When SnInNaF6 (No. 149) is calculated with LDA+U (remark: doubtful: it relaxed to a cell whose proportions differ from the given one's by over 8%), the atomic volume is 16.2 Å³/atom. We ran r²SCAN+SOC on hcp cadmium (under an applied pressure of 3 GPa) and found that its atomic volume is 20.8 Å³/atom. As measured, Cd (P63/mmc) at ambient pressure has a volume of 21.59 Å³/atom (diffraction). When LuNaO2 (No. 141) is calculated with r²SCAN, the atomic volume is 12.8 Å³/atom. When ZnSnPb2S4 (No. 6) is calculated with optB88-vdW, the atomic volume is 27.8 Å³/atom. We ran PET-MAD-S 1.6 (machine-learned potential) on RhSrLiF6 (No. 149) and found that its atomic volume is 13.8 Å³/atom. When Mg2Y2LuIn (P-3m1) (+0.75% biaxial strain in the (0001) plane) is calculated with rev-vdW-DF2, the atomic volume is 26.4 Å³/atom. We ran r²SCAN+SOC on AuLiPd2Sc2 (No. 38) and found that its atomic volume is 17.2 Å³/atom. We ran optPBE-vdW on PbHgCu2Se4 (No. 121) and found that its atomic volume is 27.0 Å³/atom. When SnSe2O6 (No. 14) is calculated with r²SCAN, the atomic volume is 15.0 Å³/atom. We ran HSE06 on ZnCd5SSe5 (No. 146) ((0001) plane strained biaxially by +0.5%) and found that its atomic volume is 27.5 Å³/atom. When W8TiTa (No. 2) is calculated with EAM (force field), the atomic volume is 16.2 Å³/atom. We ran GGA-PBEsol on Al3BN4 (R3m) and found that its atomic volume is 9.4 Å³/atom. When AlAu3 (No. 71) is calculated with OFR2, the atomic volume is 16.6 Å³/atom. When ordered BaSe0.25Te0.75 (No. 47) ((001) plane strained biaxially by -1.6%) is calculated with GGA-PBEsol, the atomic volume is 39.4 Å³/atom. We ran MS0 on GaScCO (No. 186) and found that its atomic volume is 12.0 Å³/atom. When ordered Sr0.5Ca1.5P (No. 166) is calculated with HSE06+D3(BJ), the atomic volume is 34.4 Å³/atom. When AuAgPt2Zr8 (No. 139) ((100) plane strained biaxially by -0.8%) is calculated with HSE06, the atomic volume is 20.4 Å³/atom. We ran r²SCAN on PdAu2 (No. 139) and found that its atomic volume is 16.8 Å³/atom. When ordered Sc0.875In0.125N (No. 139) is calculated with r²SCAN, the atomic volume is 11.5 Å³/atom. When Ga4NP2Bi (No. 25) is calculated with GGA-PBEsol, the atomic volume is 20.0 Å³/atom. We ran GGA-PBEsol on SnCuRhTi (No. 216) and found that its atomic volume is 15.1 Å³/atom. When Ni2AuSn (Fm-3m) is calculated with AM05, the atomic volume is 14.2 Å³/atom. We ran r²SCAN+D4 on Al4TeSeS2Br4 (P1) and found that its atomic volume is 28.9 Å³/atom. When Cs3H2I (P-3m1) is calculated with GGA-PBEsol, the atomic volume is 38.3 Å³/atom. When TlGeSbCl6 (No. 149) is calculated with PET-OMat-S (machine-learned potential), the atomic volume is 33.4 Å³/atom. We ran GGA-PBEsol on Ni4YSi (No. 65) and found that its atomic volume is 13.1 Å³/atom. We ran GGA-PBEsol on PbNa2GeSe4 (No. 8) ((010) plane strained biaxially by +1.5%) and found that its atomic volume is 24.6 Å³/atom. We ran rVV10 on Al2RaBr6 (No. 146) and found that its atomic volume is 36.1 Å³/atom. We ran BLYP on Ga3Au2Ca (No. 191) and found that its atomic volume is 21.6 Å³/atom. We ran HSE06 on Ti2Ge (No. 139) and found that its atomic volume is 15.7 Å³/atom. We ran SevenNet-l3i5 (machine-learned potential) on Ta2Cr2C3 (No. 12) and found that its atomic volume is 10.9 Å³/atom. When In3Pd2Mg (No. 191) is calculated with HSEsol, the atomic volume is 20.6 Å³/atom.